With MACE-MPA-0 (machine-learned potential), we obtain for Ti4AuAsC2 (space group P-6m2) a compression modulus of 143 GPa.
In experiments on Bi2GeTe4 (R-3m), the volume is 29.61 Å³/atom (diffraction). With MACE-MPA-0 (machine-learned potential), we obtain for monoclinic Bi2GeTe4 (space group C2/m) a mean atomic volume of 33.8 Å³/atom.